Formula, Symmetry, Case, Method, Remark, Calculated bandgap [eV], experiment
VRh, Cmmm, "(100) surface plane, 11.5 Å thick layer", HISS, -, 0.0, -
RuAl₈, I4/mmm, -, DFT-LDA, -, 0.0, -
Pd6Cu5Ge, Cmmm, "(010) surface, 18.9 Å film", r²SCAN+D3(BJ)-ATM, -, 0.0, -
LaPt₂ZnSi, P4/nmm, "(100) surface plane, 4.2 Å thick layer", DFT (PBEsol), -, 0.0, -
Ta2RuFe3, P63/mmc, -, DFT-LDA, -, 0.0, -
Cu₂Ge, P4/nmm, "(001) surface plane, 11.9 Å thick layer", HSE06 hybrid DFT, -, 0.0, -
Sc₂SbTe, R3̄m, "(112̄0) surface plane, 6.2 Å thick layer", HSE06 hybrid DFT, -, 0.0, -
Rh₂Ni₂AsP, P4mm, -, DFT-LDA, -, 0.0, -
CrAlSe₃, Cmc2₁, -, rVV10, -, 0.6, -
TaMoNiAl, F4̄3m, "(110) surface plane, 10.8 Å thick layer", HSE06 hybrid DFT, -, 0.0, -
InGa₂Te₂Se, Cm, "sheet, layer count 1", TASK, -, 2.2, -
Na₂TiNi₂S₄, C2/m, "(010) surface plane, 5.2 Å thick layer", HSE06 hybrid DFT, doubtful, 1.0, -
tetragonal KN3, I4/mcm, -, HSEsol, -, 5.5, -
Ge₄Si, C2/m, "(100) surface plane, H-terminated 5.7 Å slab", HSE06@PBE, -, 2.5, "bulk Ge0.8Si0.2 (diamond, random alloy, Fd-3m): band gap = 0.85 eV (300 K)"
Ir₂Si, Fm3̄m, -, mBEEF, -, 0.0, -
UFe₂Si₂, I4/mmm, -, DFT-LDA, -, 0.0, "band gap = 0 eV (ThCr2Si2 type, a metal, no gap)"